Crystal	Symmetry	Method	Remark	Top optical phonon [cm⁻¹]	observed
chalcopyrite CuGaS2	I-42d	B3LYP	without LO-TO splitting	345	highest zone-centre phonon 372 cm⁻¹ (chalcopyrite, Raman spectroscopy)